DFT results

## alpha-quartz SiO2, (0001) biaxial strain, ε = -3%
GW (G0W0@PBE) results
computed minimum vertical band gap: 9.261 eV
experiment: unstrained SiO2 (P42/mnm): optical gap = 8.75 eV (single crystal, 290 K, optical absorption threshold)

## BaSb2O6 (space group P-31m)
DFT-PBEsol results
computed minimum vertical band gap: 3.152 eV

## rock-salt NaI
GW (G0W0@LDA) results
computed minimum vertical band gap: 5.633 eV
experiment: band gap = 5.9 eV (rock salt, mostly low-temperature values)

## CdZn5S6 (space group P3m1)
PBE0 results
computed minimum vertical band gap: 3.382 eV

## LaLuAl2O6 (space group R32)
PBE0@PBE results
remark: doubtful
computed minimum vertical band gap: 7.852 eV

## hexagonal MgZnNF (space group P-6m2), (0001) biaxial strain, ε = -2%
hybrid DFT (HSE06) results
computed minimum vertical band gap: 0.957 eV

## rock-salt CaTe
GW (G0W0@PBE) results
computed minimum vertical band gap: 3.969 eV

## tetragonal Ba2CeTiO6 (space group P4/mmm), keeping the Ba2CeZrO6 lattice
hybrid DFT (HSE06) results
computed minimum vertical band gap: 3.465 eV

## hexagonal Si3As3N (space group P63/m), (0001) biaxial strain, ε = +1.5%
HSE06@PBE results
computed minimum vertical band gap: 1.662 eV

## trigonal LaLuO3 (space group P3m1)
GW (G0W0@PBE) results
remark: doubtful: the result may have an error that comes from the set-up or the analysis
computed minimum vertical band gap: 5.361 eV
experiment: LaLuO3 (Pnma): optical gap = 5.6 eV (at an unstated temperature, on a single crystal)

## trigonal MgGeN2 (space group P3m1), (0001) biaxial strain, ε = +2%
hybrid DFT (HSE06) results
computed minimum vertical band gap: 1.189 eV
experiment: MgGeN2 (Pna21): band gap = 4.28 eV (film, optical transmittance)

## GaAl2B3N6 (space group Cm), +0.75% uniaxial strain along [010]
PBE0@PBE results
computed minimum vertical band gap: 4.175 eV

## cubic ZnS
PBEsol0 results
computed minimum vertical band gap: 3.766 eV
experiment: band gap = 3.68 eV (cubic, 298 K)

## monoclinic TiBr4 (space group C2/c), (001) biaxial strain, ε = -2.4%
DFT-PBE results
computed minimum vertical band gap: 1.649 eV

## monoclinic In2GeSiO7 (space group Cm)
GLLB-SC results
computed minimum vertical band gap: 4.990 eV

## layered LiNbO2, (0001) biaxial strain, ε = +1%
HSE06@PBE results
computed minimum vertical band gap: 2.300 eV

## cubic Y4P2Te3 (space group P-43m)
revPBE results
computed minimum vertical band gap: 0.355 eV

## CuAu-ordered Ga2AsP (space group P-4m2), +2% biaxial strain in the (001) plane
PBE0@PBE results
computed minimum vertical band gap: 1.913 eV
experiment: GaP0.5As0.5 (alloy, F-43m): smallest direct gap = 2.04 eV (polycrystal, 1e+17 carriers per cm³, 300 K, electroreflectance)

## AgGaO2 (space group P63/mmc), on the lattice of AgAlO2
DFT-PBE results
computed minimum vertical band gap: 2.221 eV
experiment: unstrained AgGaO2 (β, cristobalite structure, Pna21): band gap = 2.18 eV

## tetragonal HCl (space group I4mm), at 3 gigapascals
DFT (LDA) results
computed minimum vertical band gap: 4.851 eV

## rhombohedral Sc3AlO6 (space group R3)
DFT-PBE results
computed minimum vertical band gap: 4.520 eV

## sinoite (Si2N2O)
DFT (LDA) results
computed minimum vertical band gap: 4.953 eV

## monoclinic SiCO4 (space group P2), (001)-plane biaxial strain: +4.5%, cell clamped out of plane
PBEsol+D3(BJ) results
computed minimum vertical band gap: 5.825 eV

## tetragonal Ca2H2ClBr (space group P4mm), (001)-plane biaxial strain: -3%, cell clamped out of plane
GW (G0W0@PBE) results
computed minimum vertical band gap: 6.106 eV